* Hf3NbBi2P2 in P3m1: PET-OMAD-S (machine-learned potential) formation energy -0.78 eV per atom
* ordered CdS0.2Te0.8 in I-4, #82, +1.12% shear, axes [001] and [110]: Stillinger-Weber (force field) (remark: without LO-TO splitting) highest-frequency Γ mode without LO–TO splitting 335 cm⁻¹
* Heusler ScCu2In in Fm-3m, +2% biaxial strain in the (001) plane: GGA-PBEsol softest optical mode frequency at q = 0 (negative if unstable) 110.2 cm⁻¹
* ordered Ba0.25Sr0.25Ca0.5S2 in P2, #3: GGA-PBEsol compression modulus 45 GPa
* AuGeTe4 in C2/m, +2.4% biaxial strain in the (010) plane, other dimensions held: BEEF-vdW density of states N(E) averaged over approximately E_F ± 0.2 eV 0.575 states/eV per atom, E(ε) − E(0) 5.353 meV atom⁻¹, mean in-plane normal stress in the tension-positive convention 1.089 GPa
* rutile germanium(IV) oxide, ε_[001] = +2%, uniaxial: AM05 volume per atom 9.5 Å3/atom; vs observed: unstrained GeO2 (P42/mnm): volume = 9.23 Å³/atom (diffraction)
* Rb2TeS2 in Cmc21, +1% biaxial strain in the (001) plane: r²SCAN volume per atom 33.5 Å3/atom
* PtAlSi (platinum aluminum silicide) in F-43m, #216: GGA-PBEsol softest optical mode frequency at q = 0 (negative if unstable) 245.6 cm⁻¹
* InAl5As3Sb3 in P3m1: GGA-PBEsol elastic modulus C13 32.27 GPa, elastic modulus C33 114.3 GPa, elastic modulus C44 27.51 GPa, Voigt-Reuss-Hill Poisson ratio ν_VRH 0.275, theoretical Vickers hardness (H_v, empirical model) 4.704 GPa, polycrystalline longitudinal sound velocity 4.810 km s⁻¹
* Zr2GaN (zirconium gallium nitride) in P63/mmc, #194, lattice fixed to that of Ti2GaN: r2SCAN+D3(BJ)-ATM density of states N(E) averaged over approximately E_F ± 0.2 eV 0.249 states/eV per atom
* Cl2Se2Zr in P-1, #2: HSE06+D3 volume per atom 26.1 Å3/atom
* B5P3Sb2 in R3m, #160: SevenNet-0+D3(BJ) (machine-learned potential) (remark: without LO-TO splitting) highest-frequency Γ mode without LO–TO splitting 728 cm⁻¹